First-principles data

When AgAl (R-3m) is calculated with PET-OMat-S (machine-learned potential), the atomic volume is 17 Å3/atom.
When La₂PbS₄ (I4̄2d, tetragonal) (-3% [110] uniaxial strain) is calculated with DFT-PBE, the calculated VBM–CBM gap is 2.1 eV.
We ran PBE+U on CoPO4 (Pnma) and found that its max. atomic spin moment m_s is 3.100 μB. As measured, it has an ordered moment of 3.1 μB (for Co, neutron powder diffraction).
We ran DFT-r2SCAN on BaHfO₆SrZr (F4̄3m, cubic) (under biaxial strain of +2% in the (001) plane) and found that its strain energy is 12.59 meV per atom and its average in-plane stress (σ_xx + σ_yy)/2 (tensile > 0) is 6.985 GPa.
We ran CHGNet 0.3.0 (machine-learned potential) on ordered Ta₀.₂₅Nb₀.₇₅Co₂ (R3m, rhombohedral) (ε_biax = +3% in the (0001) plane, all other strains zero) and found that its strain energy is 32.76 meV per atom and its average in-plane stress (σ_xx + σ_yy)/2 (tensile > 0) is 12.25 GPa.
We ran PW91 on ordered Hf₀.₅Ti₀.₅O₂ (Cm, monoclinic) (under biaxial strain of +2% in the (010) plane) (remark: doubtful) and found that its harmonic mean of the directional hole effective masses is 4.427 m_0.
When ordered Cd₀.₅Hg₀.₅S (R3m, rhombohedral) (ε_biax = +2.4% in the (0001) plane, all other strains zero) is calculated with HSE06@PBE, the calculated minimum direct energy gap is 0.885 eV.
We ran DFT-PBE on O₆TeW (P4/mmm, tetragonal) and found that its ΔH_f is -1.4 eV/atom.
When Ti (P6/mmm) (-0.8% biaxial strain in the (11-20) plane) is calculated with DFT-PBEsol, the average DOS within approximately ±0.2 eV of the Fermi level is 0.968 states/eV per atom, the strain energy is 1.661 meV per atom and the average in-plane stress (σ_xx + σ_yy)/2 (tensile > 0) is -1.912 GPa.
When wurtzite zinc oxide (ε_biax = +1.5% in the (0001) plane, all other strains zero) is calculated with DFT-PBE, the strain energy is 4.763 meV per atom and the average in-plane stress (σ_xx + σ_yy)/2 (tensile > 0) is 4.126 GPa.
When Ca₄OP₂ (I4/mmm, tetragonal) is calculated with PET-OMat-S (machine-learned potential), the atomic volume is 22 Å3/atom.
We ran optB88-vdW on 1T-TaSe2 (P-3m1) and found that its atomic volume is 23 Å3/atom. Experimentally, TaSe2 (P63/mmc) has a volume of 21.67 Å³/atom (diffraction).